crystal; symmetry; system; theory; result; lab value
ordered Mg0.125Zn0.875S0.875Se0.125; P3m1, trigonal; cell parameters taken from CdZn7S7Se; PBEsol+D3(BJ); calculated E_g (direct) 1.681 eV; -
Ga2SeSTe; Cc; +1.5% shear strain between [010] and [001]; PBEsol; calculated E_g (direct) 1.809 eV; -
AgAlSe2O8; C2/m, monoclinic; 6 GPa; HSE06; calculated E_g (direct) 3.838 eV; -
GeBi2Te4; R-3m; -1% biaxial strain in the (10-10) plane; HSE06; "calculated E_g (direct) 0.949 eV; directional harmonic mean hole mass ⟨1/m_h*⟩⁻¹ 0.138 m0"; unstrained GeBi2Te4 (trigonal, R-3m): band gap 0.19 eV
Li2Ta2SeTe3; P3m1; at 4 GPa; r2SCAN0; calculated E_g (direct) 2.016 eV; -
Ag6SnSO8; I4_1/amd, tetragonal; +2% isotropic strain within the (110) plane; HSE06; calculated E_g (direct) 0.587 eV; -
TiSiC2; Pmc2_1, orthorhombic; cell parameters taken from HfSiC2; PBEsol; calculated E_g (direct) 0.628 eV; -
ScInN2; P3m1; -3.6% uniaxial strain along [0001], other dimensions held; HSE06; calculated E_g (direct) 1.888 eV; -
AgSbS16F6; C2/c; at 1 GPa; HSE06+D3(BJ); calculated E_g (direct) 3.640 eV; -
CaMn2O5; Pmmn; +1% uniaxial strain along [001]; M06-SX; "calculated E_g (direct) 2.305 eV; highest spin moment of any atom 2.986 Bohr magnetons"; -
Rb2SnBrI3; I4mm, tetragonal; cell parameters taken from Cs2SnBrI3; HSE06; calculated E_g (direct) 1.397 eV; -
ordered In0.25Al0.75S; P6_3mc, hexagonal; +3% isotropic strain within the (0001) plane; N12-SX; calculated E_g (direct) 2.801 eV; -
XeC2O4F2; C2/m, monoclinic; 1 GPa; RS-DDH; calculated E_g (direct) 7.101 eV; -
Ag2ZnSnS4; I-42m; at 1.5 GPa; GLLB-SC; calculated E_g (direct) 1.341 eV; -
Li2PtF6; Fm-3m, cubic; -; rSCAN; calculated E_g (direct) 3.135 eV; -
CsZn4P2As; P4/mmm, tetragonal; -; r2SCAN; calculated E_g (direct) 0.461 eV; -
CdZn5S6; R3, rhombohedral; +4.5% [11-20] uniaxial strain; HSE06; "calculated E_g (direct) 2.907 eV; total energy per atom referenced to zero strain 10.48 meV atom⁻¹; tension-positive uniaxial stress 3.786 GPa"; -
Tl2Li2SeTe; P4mm; on the lattice of K2Li2SeTe; HSE06; calculated E_g (direct) 1.564 eV; -
Cs2KGaF6; Fm-3m, cubic; +1% [001] uniaxial strain; mBEEF; calculated E_g (direct) 7.327 eV; -
cubic perovskite NaTaO3; -; -; HSE06; calculated E_g (direct) 4.542 eV; NaTaO3 (Pnma): optical gap 4.0 eV (at room temperature, from the onset of optical absorption)
NiAs-type MgTe; P6_3/mmc, hexagonal; uniaxially strained by +1% along [1-100], zero transverse strain; HSE06; "calculated E_g (direct) 2.630 eV; directional harmonic mean hole mass ⟨1/m_h*⟩⁻¹ 0.306 m0; total energy per atom referenced to zero strain 0.737 meV atom⁻¹; tension-positive uniaxial stress 0.813 GPa"; unstrained MgTe (F-43m): band gap 3.6 eV
Rb2NbO3F; I4mm; -; HSE06; "calculated E_g (direct) 3.925 eV; directional harmonic mean hole mass ⟨1/m_h*⟩⁻¹ 1.596 m0"; -
B8 BeSe; -; 6 GPa; HSE06; "calculated E_g (direct) 3.394 eV; directional harmonic mean hole mass ⟨1/m_h*⟩⁻¹ 0.377 m0"; BeSe (zincblende, F-43m) at ambient pressure: smallest direct gap 5.5 eV (direct gap at zone centre)
SnMoS4; -; 2D sheet, biaxial in-plane strain ε = +3.2%; HSE12s; calculated E_g (direct) 0.385 eV; -
Zr2N2Te; Immm, orthorhombic; +3% isotropic strain within the (001) plane; HSE06; "calculated E_g (direct) 1.181 eV; optical transition energy (median) 5.097 eV; total energy per atom referenced to zero strain 26.76 meV atom⁻¹; average in-plane stress (tensile positive) 7.283 GPa"; -
ZrTi2Pt3Si3; P3m1, trigonal; +2% biaxial (0001) strain at constant perpendicular cell length; M08-SO; calculated E_g (direct) 4.164 eV; -
C4H5BrN2O; P-1, triclinic; 3 GPa; optB88-vdW; calculated E_g (direct) 3.442 eV; -
BaZrTiO5; C2/c, monoclinic; -; N12-SX; "calculated E_g (direct) 5.283 eV; optical transition energy (median) 9.657 eV"; -
Ca2Al2S2Se3; P-3m1, trigonal; -; AK13; calculated E_g (direct) 2.534 eV; -
Ca2H3Br; P-3m1, trigonal; +1.6% [0001] uniaxial strain; TASK; calculated E_g (direct) 3.414 eV; -
hexagonal SrNiO3; P6_3/mmc, hexagonal; +2.4% isotropic strain within the (11-20) plane; r2SCAN+SOC; calculated E_g (direct) 1.836 eV; -
Bi3SbTe3; P2_1/m, monoclinic; cell parameters taken from Bi3SbSe3; r2SCAN; calculated E_g (direct) 0.369 eV; -